Simulation summary

Ta₂NiS₅ [Cmcm] was studied in optB88-vdW, where its calculated band gap Eg equals 0.00 eV. In experiments on it, the optical gap is 0.27 eV (for direct transitions, at an unstated temperature, by infrared spectroscopy, on a single crystal).
zircon-type TmPO₄ was studied in BLYP, where its bulk elastic modulus equals 135 GPa. When TmPO4 (I41/amd) is measured, the bulk modulus is 144 GPa (zircon, 300 K, high-pressure XRD).
Tb₄GaSbS₉ [Aea2] was studied in vdW-DF-cx (remark: 4f levels left out), where its calculated band gap Eg equals 2.11 eV. Experimentally, Tb4GaSbS9 (Aea2) has a band gap of 2.44 eV (orthorhombic).
CsDyZnTe₃ [Cmcm] was studied in vdW-DF3-opt2, where its cell volume per atom equals 35.0 A^3/atom. When it is measured, the volume is 35.46 Å³/atom (153 K, diffraction).